{"formula": "TiZr₂SiO₈", "sg": "I-4m2", "case": "+1% biaxial strain in the (001) plane", "xc": "DFT-PBE", "energy relative to the unstrained cell [meV/atom]": 2.119, "mean in-plane stress, positive in tension [GPa]": 3.103}
{"formula": "α-Si₃N₄", "case": "-3% biaxial strain in the (0001) plane, other dimensions held", "measured": "unstrained Si3N4 (P31c): optical gap 5.6 eV (powder, diffuse reflectance edge)", "xc": "DFT-PBEsol", "calculated smallest direct gap [eV]": 4.948}
{"formula": "CdPbTe₂", "sg": "R-3m", "xc": "DFT (LDA)", "volume [Å³ per atom]": 29}
{"formula": "Ti₄CN₃", "sg": "C2/m", "case": "+0.8% uniaxial strain along [100]", "xc": "DFT (LDA)", "density of states within about 0.2 eV of the Fermi level [states/eV per atom]": 0.349, "energy relative to the unstrained cell [meV/atom]": 0.895, "uniaxial stress, positive in tension [GPa]": 3.872}
{"formula": "ordered Cd₀.₅Zn₀.₅S", "sg": "P3m1", "case": "+2% uniaxial strain along [11-20]", "xc": "PW91", "volume [Å³ per atom]": 23}
{"formula": "SnHfS₄", "sg": "I2₁2₁2₁", "xc": "DFT (LDA)", "remark": "doubtful: it includes the strain energy of another functional's geometry", "energy relative to the I-4m2 order [meV/atom]": -9.637}
{"formula": "Ge3Si5C5Sn3", "sg": "R3m", "case": "+3% biaxial strain in the (0001) plane", "xc": "DFT-PBE", "strain normal to the (0001) plane [%]": -0.988}
{"formula": "TiPbLiH₆", "sg": "I-4m2", "xc": "DFT-PBE", "net magnetic moment [μB per atom]": 0.1}
{"formula": "NbRhBa₃O₇", "sg": "I4mm", "xc": "optB88-vdW", "remark": "doubtful", "density of states within about 0.4 eV of the Fermi level [states/eV per atom]": 0.206}
{"formula": "RhO₂", "case": "two-dimensional crystal, -2% biaxial strain in its plane", "xc": "DFT-PBEsol", "density of states within about 0.2 eV of the Fermi level [states/eV per atom]": 0.962, "energy relative to the unstrained cell [meV/atom]": 14.18, "mean in-plane stress, positive in tension [N/m]": -4.194}
{"formula": "GaB₃N₂Sb₂", "sg": "Pmm2", "case": "on the lattice of GaB3N2As2", "xc": "HSEsol", "calculated band gap [eV]": 0.0}
{"formula": "SrF2", "sg": "Pnma", "measured": "SrF2 (Fm-3m): formation enthalpy -1214 kJ/mol (298 K)", "xc": "DFT (LDA)", "remark": "doubtful: it includes the strain energy of another functional's geometry", "formation energy [eV per atom]": -4.3}
{"formula": "ordered Zr₀.₇₅Ti₀.₂₅Si", "sg": "Pm", "xc": "DFT (LDA)", "density of states within about 0.2 eV of the Fermi level [states/eV per atom]": 0.297}
{"formula": "Sr2NiTeO6", "sg": "P4/mbm", "measured": "Sr2NiTeO6 (C2/m): volume 12.34 Å³/atom (diffraction)", "xc": "SevenNet-0 (machine-learned potential)", "volume [Å³ per atom]": 13}
{"formula": "CSi2O6", "sg": "C222", "case": "at 12 GPa", "xc": "DFT-PBE", "calculated band gap [eV]": 6.2}
{"formula": "PtRu₃", "sg": "Pm-3m", "xc": "PET-OMat-S (machine-learned potential)", "longitudinal speed of sound in a polycrystal [km/s]": 5.994, "transverse speed of sound in a polycrystal [km/s]": 3.512, "elastic Debye temperature [K]": 479.1}
{"formula": "Mn4Ni3Pd", "sg": "Im-3m", "case": "at 4 GPa", "xc": "CHGNet 0.3.0 (machine-learned potential)", "volume [Å³ per atom]": 13}
{"formula": "VWHf₂O₈", "sg": "Cmmm", "case": "+2% biaxial strain in the (100) plane", "xc": "DFT-r2SCAN", "longest distance from Hf to its first shell of neighbours [Å]": 2.147, "strain normal to the (100) plane [%]": -0.722}
{"formula": "rock-salt HfN", "measured": "shear modulus 174 GPa (rock salt), Young's modulus 411 GPa (rock salt), C11 679 GPa (295 K, neutron scattering), C12 119 GPa (rock salt)", "xc": "rSCAN", "density of states within about 0.2 eV of the Fermi level [states/eV per atom]": 0.293, "mean Fermi velocity [10⁵ m/s]": 11.22, "shear modulus (Hill average) [GPa]": 172.6, "Young's modulus (Hill average) [GPa]": 433.0, "elastic constant C11 [GPa]": 638.1, "elastic constant C12 [GPa]": 121.5}
{"formula": "AuPd₆Cd", "sg": "P4/mmm", "xc": "SevenNet-0 (machine-learned potential)", "formation energy [eV per atom]": -0.1}
{"formula": "ordered H₂Mg₀.₅Zn₀.₅O₂", "sg": "C2/m", "case": "+1.5% uniaxial strain along [010]", "xc": "PBE+D3(BJ)", "lattice constant a [Å]": 10.66, "lattice constant b [Å]": 3.233, "lattice constant c [Å]": 5.489, "density [g/cm³]": 3.225, "mean distance to the nearest neighbour [Å]": 1.198, "shortest distance from Zn to its first shell of neighbours [Å]": 2.134}
{"formula": "CuTe", "case": "sheet, +1% biaxial strain in its plane", "xc": "DFT-PBEsol", "work function [eV]": 4.5}
{"formula": "ordered CuIn₀.₅Ga₀.₅O₂", "sg": "P-3m1", "case": "+1% uniaxial strain along [0001]", "xc": "DFT (LDA)", "calculated band gap [eV]": 0.3}
{"formula": "VTaSe₅", "sg": "I4mm", "case": "at 3 GPa", "xc": "DFT-PBEsol", "lattice constant a [Å]": 6.577, "lattice constant c [Å]": 10.94, "density [g/cm³]": 4.399, "mean distance to the nearest neighbour [Å]": 2.291, "shortest distance from Ta to its first shell of neighbours [Å]": 2.318, "longest distance from Ta to its first shell of neighbours [Å]": 2.424}
{"formula": "Na2SiMoO6", "sg": "R-3", "xc": "PET-OMAD-S (machine-learned potential)", "volume [Å³ per atom]": 10}
{"formula": "w-BN", "sg": "P63mc", "case": "+1.6% biaxial strain in the (11-20) plane", "measured": "unstrained BN (F-43m): volume 5.91 Å³/atom (diffraction)", "xc": "GFN1-xTB (tight binding)", "volume [Å³ per atom]": 6}
{"formula": "ordered AlP₀.₄As₀.₆", "sg": "R3m", "case": "-0.5% biaxial strain in the (0001) plane", "xc": "DFT-PBE", "hole mass (harmonic mean over directions) [m_e]": 0.286, "energy relative to the unstrained cell [meV/atom]": 0.644, "mean in-plane stress, positive in tension [GPa]": -0.859}
{"formula": "AgBr", "sg": "Fm-3m", "case": "on the lattice of AgCl", "measured": "unstrained AgBr (Fm-3m): highest zone-centre phonon 79 cm⁻¹ (290 K, far-infrared reflection)", "xc": "GFN1-xTB (tight binding)", "remark": "without LO-TO splitting", "highest zone-center phonon frequency [cm⁻¹]": 121}
{"formula": "VNbO₅", "sg": "Cm", "case": "-0.8% biaxial strain in the (001) plane", "xc": "rSCAN", "mean electron effective mass [electron masses]": 1.43}
{"formula": "SrLi₂GeS₄", "sg": "I-42m", "case": "+0.8% biaxial strain in the (001) plane", "measured": "unstrained SrLi2GeS4 (I-42m): band gap 3.75 eV (powder, optical absorption edge)", "xc": "PBE0@PBE", "calculated band gap [eV]": 3.9}
{"formula": "Ru2GeSi", "sg": "Pmn21", "case": "+0.5% biaxial strain in the (001) plane", "xc": "DFT-PBEsol", "volume [Å³ per atom]": 14}
{"formula": "WMoMnB2", "sg": "Cmmm", "case": "-2.25% biaxial strain in the (001) plane, other dimensions held", "xc": "DFT-PBEsol", "net magnetic moment [μB per atom]": 0.4}